Computed values

At the SCAN level, rhombohedral AlMg (R-3m) shows a V/N of 19.3 A^3/atom.
Measurements on unstrained Sr2NiMoO6 (I4/m) find a volume of 12.16 Å³/atom (diffraction). According to DFT-r2SCAN, tetragonal strontium nickel molybdate (I4/m) (+2% uniaxial deformation along [100]) has a V/N of 12.3 A^3/atom.
According to DFT-PBE, orthorhombic WVCN (Pmm2) has a V/N of 9.7 A^3/atom.
As measured, MgAl2O4 (Fd-3m) has a volume of 9.42 Å³/atom (diffraction). According to MACE-MPA-0 (machine-learned potential), orthorhombic magnesium aluminate (Imma) has a V/N of 9.6 A^3/atom.